Calculated properties

crystal & space group & system & expt. & theory & remark & result \\
\hline
hexagonal BiHg$_{3}$S$_{4}$Cl & P6$_{3}$mc, #186 & - & - & DFT-r2SCAN & - & ρ 6.92 g/cm3; energy relative to competing phases 56 meV/atom; atomization energy per atom 2.23 eV per atom \\
monoclinic ordered Rb$_{0.5}$K$_{0.5}$Br$_{3}$ & P2/m, #10 & gap: HSE06, wavelength: 589, thickness: 500 & - & r2SCAN with spin-orbit coupling, by independent particles and with the shift to HSE06's gap, at 589 nm & - & real part of the refractive index at 589 nm including spin-orbit effects (provided the direct gap exceeds the photon energy) 2.11; birefringence at 589 nm (if below the direct band gap, with SOC) 0.736 \\
Zr5Ir3B & P63/mcm & - & - & a learned potential, at 300 K with vibrations, on a structure that the potential relaxed and DFT didn't & - & MLIP atomic volume at 300 K with phonon contributions 17.51 Å3/atom \\
orthorhombic aurous bromide (AuBr) & Cmme, #67 & - & - & DFT-r2SCAN & - & m$_{h}$* along the heaviest direction 0.93 mₑ; separation ΔE between the top valence band and the next lower band at the hole band edge 1.14 eV; closest approach in energy of the next band to the lowest conduction band in the vicinity of the CBM 1.40 eV; minimum energy spacing between the highest and second-highest valence bands near the band edge 1.04 eV; average in-plane hole effective mass (r2SCAN) 0.46 mₑ \\
CaZn2As2 & P-3m1 & - & - & DFT-r2SCAN & - & total magnetic moment per atom 0.0 μB/atom \\
cubic HoCoPd$_{6}$ & Fm$\bar{3}$m, #225 & - & - & DFT-r2SCAN & 4f moments left out; the magnetic order is undecided & maximum local magnetic moment 2.40 Bohr magnetons; magnetisation μ$_{0M}$ 0.28 T; Fermi-level spin polarization magnitude 31 %; energy gain of the FM state over the most stable alternative spin configuration 1 meV per magnetic atom \\
tetragonal Re$_{2}$Al & I4/mmm, #139 & - & - & time-dependent r2SCAN & - & position of the main maximum of −Im(1/ε) in TD-DFT 25.6 eV \\
orthorhombic LiCdIn & Pmma, #51 & - & - & a learned potential, on a structure that the potential relaxed and DFT didn't & - & mean atomic volume of the structure optimised with a machine-learned potential and not with DFT 20.17 Å3/atom; MLIP formation energy (MLIP-relaxed structure, no DFT relaxation) -0.218 eV per atom; machine-learned force field energy above the hull of competing phases (MLFF-optimised geometry, not optimised by DFT) 16 meV/atom \\
Ir5PtBe4 & P4/mmm & - & - & DFT-r2SCAN & - & absorption length at 30.4 nm (TDDFT) 15.8 nm; absorption length at 58.4 nm (TDDFT) 4.9 nm; 30.4 nm reflectivity calculated with time-dependent DFT 2.02 %; 58.4 nm reflectivity calculated with time-dependent DFT 29.5 % \\
tetragonal lithium borofluoride (LiBF$_{4}$) & I$\bar{4}$, #82 & - & - & r2SCAN, of the electrons alone, at long wavelengths & - & optical index n 1.245; birefringence Δn 0.001 \\
GaAlSe2 & R3m & - & - & r2SCAN+rVV10 & - & effective mass of electrons 0.50 mₑ \\
orthorhombic La$_{3}$AlS$_{6}$ & Pnn2, #34 & - & - & DFT-r2SCAN & - & minimum principal piezoelectric strain coefficient for a field along the polar axis -19.7 pC/N; highest piezoelectric coupling k² for thickness-shear vibration 14.8 %; maximum effective transverse piezoelectric coefficient e$_{31}$,f 1.29 C m⁻²; maximum energy harvesting figure of merit e$_{31}$,f²/ε 8.0 GPa \\
Na2MgH4 & I4/mmm & - & - & DD-r2SCANH & - & minimum direct energy gap less the fundamental gap with the dielectric-dependent hybrid DD-r²SCANH 0.54 eV \\
triclinic calcium zirconium hexafluoride (CaZrF$_{6}$) & P$\bar{1}$, #2 & - & - & DFT-r2SCAN & - & calculated electronic band gap 7.1 eV \\
2H-YCuO$_{2}$ & P6$_{3}$/mmc, #194 & - & - & DFT-HSE06 & - & ion-clamped dielectric constant 4.08; frequency of the lowest-lying optic mode at the zone centre 41 1/cm; highest phonon frequency at Γ with the non-analytical term correction 728 1/cm \\
tetragonal CaAu$_{3}$Ge & P4/nmm, #129 & - & - & DFT-r2SCAN & - & heat of formation -0.5 eV per atom \\
tetragonal SrCaZr$_{2}$O$_{6}$ & P4$_{2}$mc, #105 & - & - & DFT-PBEsol & - & ε(0) 43 \\
Hg2Ta2SeS3 & Pc & - & - & r2SCAN+rVV10 & - & V/N 22 Å3/atom \\
cubic CaPtSi & P2$_{1}$3, #198 & - & - & DFT-r2SCAN & - & solar absorption efficiency of a flat surface 47 %; plasmonic quality factor −ε$_{1}$/ε$_{2}$ at 633 nm 0.00; R(633 nm) 56 %; T$_{vis}$ (daylight, 10 nm thick film) 25 %; reflectance difference between polarizations at 633 nm 0 points; intermediate-to-maximum principal plasma frequency ratio 1 \\
orthorhombic TaPt$_{2}$ & Immm, #71 & - & - & phonons alone in PBEsol, at 300 K & - & electron MFP at 300 K 9.2 nm \\
NaLi2BiO4 & Cmmm & - & - & DFT-PBEsol & - & heat of formation -1.5 eV per atom \\
beta-PtO2 & Pnnm & - & - & DFT-HSE06 & - & calculated minimum direct band gap 2.18 eV \\
defect chalcopyrite ZnGa2Te4 & I-4 & temperature: 300, bands: hse06, carriers: holes, doping: 19 & - & r2SCAN's bands fitted to HSE06's (with spin-orbit coupling) & - & E$_{CBM}$ − E$_{VBM}$ of the bands used (HSE06+SOC) 1.59 eV \\
orthorhombic YFeRuB$_{2}$ & Fdd2, #43 & - & - & DFT-r2SCAN & - & total magnetic moment per atom 0.0 μB/atom \\
monoclinic Na$_{3}$LiTi$_{2}$O$_{6}$ & C2/m, #12 & - & - & DFT-HSE06 & - & calculated minimum direct band gap 5.02 eV; ρ 3.58 g/cm3; energy relative to competing phases 11 meV/atom \\
cubic Na$_{2}$AuPb & F$\bar{4}$3m, #216 & - & - & anisotropic Eliashberg theory in PBEsol & - & superconducting critical temperature T$_{c}$ (anisotropic Migdal–Eliashberg) 0.4 K \\
rhombohedral NiHg$_{3}$In & R$\bar{3}$m, #166 & - & - & DFT-r2SCAN & - & heat of formation 0.0 eV per atom \\
tetragonal La$_{3}$Ti$_{2}$N$_{6}$ & I4/mmm, #139 & - & - & DFT-r2SCAN & - & ρ 6.19 g/cm3; energy relative to competing phases -66 meV/atom; atomization energy per atom 6.17 eV per atom; electronic density of states at the Fermi level N(E$_{F}$) 0.24 per eV per atom \\
Gd(OH)3 & P63/m & - & saturation moment per atom = 0.9986 μB (powder, in a saturating field, 2 K, SQUID magnetisation) & DFT-r2SCAN & - & maximum local magnetic moment 6.91 Bohr magnetons; magnetisation μ$_{0M}$ 0.00 T; energy gain of the FM state over the most stable alternative spin configuration -1 meV per magnetic atom \\
orthorhombic NaInSe$_{2}$ & Fdd2, #43 & - & - & r2SCAN+rVV10 & - & shear elastic modulus 13.4 GPa; modulus of elasticity in tension 33.3 GPa \\
tetragonal barium squarate (BaC$_{4}$O$_{4}$) & I4/mcm, #140 & - & - & r2SCAN+rVV10 & - & ε(0) 7 \\
demicheleite-(Cl) (bismuth thiochloride) & - & - & band gap = 1.89 eV (experimental value quoted from Springer Materials) & DFT-HSE06 & - & calculated minimum direct band gap 2.53 eV \\